Computed values

Within PET-MAD-S 1.6 (machine-learned potential), 3R-AgInO2 is found to have an average volume per atom of 14.7 Å³/atom. As measured, it has a volume of 14.63 Å³/atom (diffraction).